Compound & Space group & System & Functional & Remark & Result & lab value \\
\hline
tetragonal Al$_{4}$PtMn & I4/mmm & - & DFT-PBE & - & N(E) within ~0.2 eV of E$_{F}$ 0.394 states/eV per atom & - \\
monoclinic AlGa$_{3}$P$_{3}$As & Cm & ε$_{biax}$ = +1% in the (001) plane & GFN1-xTB (tight binding) & - & ΔE vs. the undeformed cell 1.595 meV/atom; mean in-plane normal stress in the tension-positive convention 1.139 GPa & - \\
orthorhombic Ta$_{4}$CN$_{3}$ & Cmmm & - & DFT-PBEsol & - & enthalpy of formation -1.0 eV/atom & - \\
VPO5 & P4/nmm & - & DFT-PBEsol & doubtful & total-energy difference E − E_C2/c -35.48 meV/atom & - \\
orthorhombic WMg & Cmmm & ε$_{biax}$ = +0.75% in the (001) plane & DFT-PBE & - & volume per atom 17 Å³ per atom & unstrained WMg (P2/c): volume 32.58 Å³/atom (diffraction) \\
cubic SnMn$_{2}$V & Fm$\bar{3}$m & - & DFT-PBE & - & N(E) within ~0.2 eV of E$_{F}$ 0.614 states/eV per atom; mean Fermi speed 2.296 10⁵ m/s; spin polarisation in the vicinity of the Fermi level -85.83 %; maximum atom-resolved spin moment 0.760 μB & - \\
orthorhombic Ni$_{3}$Pt & Pmmm & - & DFT-PBEsol & - & N(E) within ~0.2 eV of E$_{F}$ 1.555 states/eV per atom; mean Fermi speed 2.349 10⁵ m/s; spin polarisation in the vicinity of the Fermi level -71.43 %; maximum atom-resolved spin moment 0.735 μB & - \\
orthorhombic ReMo$_{2}$WS$_{8}$ & Imm2 & +2.4% (010) biaxial strain, out-of-plane dimension fixed & PBE+D3(BJ) & - & average distance from each atom to its closest neighbor 2.406 Å; shortest bond length from Mo to its first coordination sphere 2.415 Å; maximum first-shell bond length around molybdenum 2.417 Å & - \\
rhombohedral Sb$_{2}$Se$_{2}$Te & R3m & ε$_{biax}$ = -1.5% in the (0001) plane & PBE+D3(BJ) & - & lattice strain perpendicular to the (0001) planes 1.597 % & - \\
tetragonal In$_{3}$SbP$_{2}$ & I$\bar{4}$m2 & ε$_{biax}$ = -1.5% in the (110) plane & DFT-PBE & without LO-TO splitting & highest optical phonon frequency at Γ 288 cm⁻¹ & In3SbP2 (alloy, F-43m): highest zone-centre phonon 295 cm⁻¹ (film, room-temperature Raman scattering) \\
Au5HCl4 & I4/mmm & at 4.5 GPa & r2SCAN+D3(BJ) & - & lattice parameter along the a axis 9.936 Å; c-axis lattice parameter 4.129 Å; calculated density 9.188 g cm⁻³; average distance from each atom to its closest neighbor 2.165 Å; shortest bond length from Cl to its first coordination sphere 2.408 Å; maximum first-shell bond length around chlorine 2.408 Å & - \\
rhombohedral AlInSb$_{2}$ & R3m & -3% [0001] uniaxial strain, lateral dimensions fixed & PBEsol+SOC & - & calculated electronic band gap 0.1 eV & - \\